Simulation summary

crystal & symmetry & case & expt. & theory & remark & result \\
\hline
RbInO$_2$ & Pbca & carriers: electrons & - & HSE06 with spin-orbit coupling where it matters, over all directions & - & average electron effective mass 0.37 m_e \\
RuMo$_{17}$S$_{36}$ & Amm2 & - & - & HSE06+D3 & - & atomic volume 16.7 Å³ per atom \\
arsenopyrite-type FeAsSe & - & - & - & r2SCAN meta-GGA & - & K$_0$ 136 GPa \\
mullite-type Bi$_2$Ga$_4$O$_9$ & - & - & - & r²SCAN+rVV10 & - & splitting between the lowest and next conduction bands at the conduction band minimum 1.13 eV; minimum splitting between the top two valence bands near the VBM 0.00 eV; hole effective mass in the lightest direction 1.86 m_e; m$_h$* along the heaviest direction 16.81 m_e; depth of the highest opposite-spin valence state below the valence band maximum 0.00 eV; vertical energy spacing from the valence band edge to the next band below 0.07 eV \\
Pd$_6$Se & P4/mmm & - & - & r2SCAN meta-GGA & - & ΔH$_f$ -0.10 eV per atom \\
CsBa$_{16}$O$_{16}$ & Cmmm & - & - & r²SCAN+rVV10 & - & net magnetization 0.00 Bohr magnetons per atom \\
CdZn3In4Ge4N12 & P1 & - & - & r2SCAN meta-GGA & - & computed E$_g$^dir 0.89 eV \\
TiSnF$_6$ & Fm-3m & - & - & G0W0 with spin-orbit coupling & - & computed band-gap energy 5.66 eV \\
Mo$_3$NiB$_3$ & Cmcm & - & - & r2SCAN meta-GGA & - & net magnetization 0.00 Bohr magnetons per atom \\
AgNb$_2$Se$_4$ & Cm & - & - & r2SCAN meta-GGA & - & shear modulus G 19 GPa; elastic modulus (E) 50 GPa \\
(110)-oriented Ru$_2$TaIn surface & Fm-3m & - & - & r2SCAN meta-GGA & - & γ$_{surf}$ 2.33 J/m2 \\
SbB$_4$As$_3$O$_{16}$ & P-4 & - & - & r2SCAN meta-GGA & - & K$_0$ 53 GPa \\
Na$_2$Zn$_7$Sn$_2$As$_8$ & Pmmn & - & - & r²SCAN+rVV10 & - & K$_0$ 59 GPa \\
Na$_4$Ag$_2$MnCl$_8$ & P4/nmm & - & - & r²SCAN+rVV10 & - & maximum on-site magnetic moment 4.46 μB; magnetization 0.00 T; magnetic energy difference ΔE = E$_{other}$ − E$_{FM}$ (lowest-energy other order) -1 meV per magnetic atom \\
Rb32HfTi7O32 & P1 & (110) surface & - & r2SCAN meta-GGA & - & γ$_{surf}$ 0.34 J/m2 \\
ThTaN$_3$ & Pnma & - & - & HSE06 hybrid DFT & - & HSE06 bulk modulus 265 GPa; G$_{HSE06}$ 146 GPa; HSE06 Young's modulus 370 GPa \\
BaZrTi5O3N5 & I4/mmm & - & - & r2SCAN meta-GGA & - & surface energy for the energetically favored orientation and termination 0.58 J/m2; WF of the most easily formed facet in its most stable termination 1.00 eV \\
BeSi4O9 & Aem2 & - & - & HSE06 hybrid DFT & - & computed band-gap energy 7.63 eV \\
AcO & P3m1 & - & - & r²SCAN+rVV10 & - & ΔH$_f$ -3.02 eV per atom \\
ThB$_2$O$_5$ & P321 & - & - & r2SCAN meta-GGA & - & self-trapping energy E$_{ST}$ of a hole 0.55 eV; separation between the STH level and the top of the valence band 2.03 eV \\
CsPr3Ru4Ir4Sn2Si6 & P-4m2 & - & - & r2SCAN meta-GGA & 4f moments left out & net magnetization 0.00 Bohr magnetons per atom \\
monoclinic tricalcium silicate & Cm & - & - & HSE06 hybrid DFT & - & computed E$_g$^dir 5.40 eV \\
Ba2IrO4 & I4/mmm & - & ordered moment = 0.34 μB (for Ir, muon spin rotation) & r2SCAN meta-GGA & the magnetic order is undecided & maximum on-site magnetic moment 0.41 μB; magnetization 0.10 T; absolute value of the spin polarization at E$_F$ 35 %; magnetic energy difference ΔE = E$_{other}$ − E$_{FM}$ (lowest-energy other order) 0.0 meV per magnetic atom \\
InGeO$_3$ & P-31m & - & - & r2SCAN meta-GGA & - & theoretical density 5.35 g/cm^3; ΔE vs. competing phases 84 meV per atom; E$_{coh}$ per atom 4.60 eV per atom \\
RbScTe2 & I4/mcm & - & - & r²SCAN+rVV10 & - & K$_0$ 20 GPa \\
(10-10)-oriented Cs$_8$Li$_5$Cu$_3$Te$_8$ surface & P-6m2 & - & - & r²SCAN+rVV10 & from the mean of two faces 0.3 eV apart & electron affinity χ from a semilocal functional 1.15 eV; VBM depth below vacuum (semi-local functional) 2.65 eV \\
GeV2O4 & Fd-3m & - & - & r2SCAN meta-GGA & - & theoretical density 5.35 g/cm^3; E$_{coh}$ per atom 5.65 eV per atom \\
Mn$_7$Si$_2$B$_6$ & Pmmn & - & - & r2SCAN meta-GGA & - & theoretical density 6.31 g/cm^3; ΔE vs. competing phases 34 meV per atom; E$_{coh}$ per atom 4.99 eV per atom; density of states at the Fermi energy 0.23 per eV per atom \\
AuSeO$_3$ & P-1 & - & - & G0W0@r²SCAN & - & computed E$_g$ (G0W0) 2.77 eV \\
Ga$_2$BAs$_3$ & P4$_2$/mnm & - & - & r2SCAN meta-GGA & - & atomic volume 20.4 Å³ per atom \\
(110)-oriented NaBaSnTaO$_6$ surface & P4/nmm & - & - & r2SCAN meta-GGA & may be polar & γ$_{surf}$ 1.33 J/m2 \\
Cr$_3$Te$_2$Se$_2$ & C2/m & - & - & r2SCAN meta-GGA & - & elongation of the equilibrium crystal shape 1.27; Wulff shape flatness 1.48; surface area fraction of the dominant form on the equilibrium crystal shape 41 %; ⟨γ⟩_Wulff 0.41 J/m2; formation energy at a particle size of 5 nm -0.563 eV per atom; Wulff shape sphericity Ψ 0.85 \\